[DFT (PBE)] NbTiSi₂ (Immm, orthorhombic), (100) facet, film thickness 7.1 Å: mean distance to the closest neighbouring atom = 2.574 angstrom, vertical distance between the film's topmost and bottommost nuclei = 5.396 angstrom, minimum distance between any two atoms = 2.535 angstrom
[DFT (PBEsol)] InGaS2 (Pmn21), (100) surface, 7.6 Å film: mean distance to the closest neighbouring atom = 2.402 angstrom, vertical distance between the film's topmost and bottommost nuclei = 7.447 angstrom, minimum distance between any two atoms = 2.221 angstrom
[r2SCAN meta-GGA] GeZrO4 (Cmmm), (100) surface, 6.5 Å film: mean distance to the closest neighbouring atom = 1.885 angstrom, vertical distance between the film's topmost and bottommost nuclei = 6.306 angstrom, minimum distance between any two atoms = 1.754 angstrom
[DFT (PBEsol)] Pb₃Na (Pm3̄m, cubic), (111) facet, film thickness 14.0 Å: mean distance to the closest neighbouring atom = 3.350 angstrom, vertical distance between the film's topmost and bottommost nuclei = 11.57 angstrom, minimum distance between any two atoms = 3.305 angstrom
[DFT-LDA] Sc2PbSnO6 (R3), neutral Sc vacancy (site 2 of 2), 30-atom cell: calculated maximum bandgap in the neighbourhood of the Fermi energy = 1.159 eV, calculated energy separation between the highest filled and lowest empty states = 0.048 eV
[DFT (PBE)] Pd₅CuP₂As₂ (Fmm2, orthorhombic): mean density of states in a window of roughly ±0.4 eV centred on E_F = 0.629 states/eV per atom, mixing energy relative to Cu₃PAs and Pd₃PAs in the Pmm2 structure = 6.467 meV per atom
[DFT (PBEsol)] Heusler LiAg2Sn (Fm-3m), (110) surface, 4.6 Å film: specific surface energy = 0.72 J/m^2
[PET-OMAD-S+D3(BJ) (machine-learned potential)] ordered Mg₀.₅Cd₀.₅ClBr (Cm, monoclinic) (remark: without LO-TO splitting): highest-frequency Γ mode without LO–TO splitting = 287 cm-1
[MACE-MPA-0 (machine-learned potential)] alpha-quartz GeO₂ (P3₂21, trigonal): highest phonon frequency at q = 0 for the cell used in the calculation = 850.8 cm-1
[PBE+D3] ordered AlP₀.₅As₀.₅ (P3m1, trigonal), (112̄0) facet, film thickness 9.9 Å: electron affinity = 3.75 eV
[optB88-vdW] bcc Fe (Im-3m): elastic stiffness coefficient c44 = 72.10 GPa, maximum spin magnetic moment on a single atom = 2.188 Bohr magnetons, Hill-averaged Poisson ratio = 0.358, aggregate compressional wave velocity V_P = 6.097 km/s, polycrystalline transverse sound velocity = 2.865 km/s, Debye temperature from elastic wave velocities = 428.1 K; vs experiment: C44 116 GPa (α (ferrite), single crystal), ordered moment 2.18 μB (for Fe, net of 3d and 4s parts, neutron diffraction), Poisson's ratio 0.29 (α, bcc), longitudinal speed of sound 5950 m/s (293 K), transverse speed of sound 3240 m/s (298 K, Armco iron), Debye temperature 467 K (α, bulk)
[DFT (PBEsol)] PdSeS (P2₁2₁2₁, orthorhombic), (010) facet, film thickness 8.7 Å: specific surface energy = 0.62 J/m^2
[PBE+D3(BJ)] 4Ha-NbSe₂, 2D slab, 5L: vacuum work function = 5.59 eV; vs experiment: NbSe2 (P63/mmc): work function 5.9 eV
[DFT (PBEsol)] ordered Ge₀.₅Sn₂.₅N₄ (F4̄3m, cubic), neutral Ge antisite on the Sn site (4-fold site), 28-atom supercell, elemental reference states: E_form = -0.01 eV
[r2SCAN meta-GGA] zinc-blende CdSe (F-43m): volume = 29.0 Å³/atom; vs experiment: CdSe (P63mc): volume 28.05 Å³/atom (diffraction)
[r2SCAN meta-GGA] VCoSi (F-43m), Pd substituting for Co, 12.5% Pd (remark: doubtful): net spin magnetic moment per cell = 0.259 Bohr magnetons, maximum spin magnetic moment on a single atom = 0.039 Bohr magnetons